Calculated properties

hexagonal Ti4GaC2As (P-6m2) by DFT-PBEsol => mean atomic volume 13.1 Å³/atom
orthorhombic Ga2AlSb3 (Cmc21) by DFT-PBEsol => mean atomic volume 28.7 Å³/atom
tetragonal AgO (P42/mmc) by DFT-HSE06 => calculated band gap 0.00 eV; vs measured: AgO (P21/c): band gap = 1.0 eV (lower end of a quoted experimental range)
rhombohedral ZnAl2SnO6 (R3), neutral vacancy on the oxygen sublattice (site 1 of 2), 40-atom cell by DFT-r2SCAN => calculated width of the largest electronic gap close to E_F 2.363 eV, calculated gap between the highest occupied and lowest unoccupied levels 2.363 eV
rocksalt HfC (Fm-3m), ruthenium on the hafnium site, 1 in 16 by DFT-r2SCAN => electronic density of states near the Fermi level (within about 0.4 eV) 0.279 states/eV per atom
tetragonal Hf2TiSi2 (P4/mbm) by DFT-r2SCAN => electronic density of states near the Fermi level (within about 0.2 eV) 0.731 states/eV per atom
hexagonal URhGa (P-62m) by DFT-PBEsol => length of lattice vector a 6.734 Å, c 4.069 Å; vs measured: a = 7.002 Å (Fe2P type)
rhombohedral VSn3S8 (R-3m) by DFT-HSE06 => highest spin moment of any atom 1.106 μ_B
Ti5In2Sb (I4/mmm), neutral Sb vacancy, 32-atom cell by DFT-PBEsol => electronic density of states near the Fermi level (within about 0.4 eV) 1.059 states/eV per atom
rhombohedral Ga8NAs7 (R3), neutral vacancy on the gallium sublattice (site 3 of 4), 32-atom cell, from the pure elements by DFT-HSE06 (remark: doubtful: it includes the strain energy of another functional's geometry) => formation energy E_f 2.41 eV
tetragonal VW2GeSi5 (I4mm), neutral antisite germanium on the silicon sublattice (site 3 of 5), 36-atom cell, from the pure elements by r²SCAN+SOC (remark: doubtful: it includes the strain energy of another functional's geometry) => formation energy E_f 0.81 eV
monoclinic Fe3Pt4PdNi4 (Pm) by HSE12s (remark: doubtful: the cells may be in different spin or electronic states, so their differences needn't come from the stated change) => electronic density of states near the Fermi level (within about 0.4 eV) 0.273 states/eV per atom, spin polarisation near the Fermi level -31.73 %, highest spin moment of any atom 3.815 μ_B
monoclinic CdHgMg4S4Se2 (Pm) by DFT-HSE06 => electron effective mass 0.19 mₑ
tetragonal ScGeSe (P4/nmm), (100) slab, 9.2 Å film by N12 => electronic density of states near the Fermi level (within about 0.2 eV) 0.425 states/eV per atom
orthorhombic Li2LaSbO4 (Imma) by DFT-r2SCAN => electron effective mass 0.29 mₑ
tetragonal MgCd4S3Te2 (I-4m2), (100) slab, 6.5 Å film by DFT-HSE06 => calculated E_g (direct) 2.032 eV
Mg3YCu3, (0001) slab, about 9 Å thick (on the ordered crystal's own axes), with Li for the outermost Mg by DFT-HSE06 => vacuum work function 3.26 eV
monoclinic Ir4In3Sn3 (P2/m) by DFT-r2SCAN => length of lattice vector a 5.560 Å, unit-cell parameter b 4.492 Å, c 7.795 Å, density 12.53 g/cm^3, nearest-neighbor distance averaged over all atoms 2.714 Å, β angle of the conventional unit cell 90.14 degrees
YScIrZn (F-43m) by DFT-PBEsol => C44 34.38 GPa, Poisson's ratio (Hill) 0.366, polycrystalline longitudinal sound velocity 4.277 km/s, aggregate shear-wave velocity V_S 1.967 km/s, Debye temperature from elastic constants 248.6 K
tetragonal Fe5CoNi4 (P4/mmm), lithium on the nickel site (site 2 of 2), 25% Li by DFT-HSE06 => electronic density of states near the Fermi level (within about 0.4 eV) 0.461 states/eV per atom, spin polarisation near the Fermi level -56.09 %, M_tot per cell 19.29 μ_B, highest spin moment of any atom 3.259 μ_B
Mo3Ir (Pm-3n), Cd substituting for Ir, 1 in 8 by DFT-PBEsol => electronic density of states near the Fermi level (within about 0.4 eV) 1.020 states/eV per atom
tetragonal TiMo2Al2 (P4/mbm), (100) slab, 13.5 Å film by DFT-r2SCAN => surface formation energy 2.82 J/m^2
orthorhombic NbTe3 (Cmcm), 2D slab, 2 layers by DFT-r2SCAN => calculated band gap 0.00 eV
monoclinic In2Ga3N3As2 (Cm), (010) slab, 3.6 Å film by HISS => conduction band minimum below the vacuum level 3.16 eV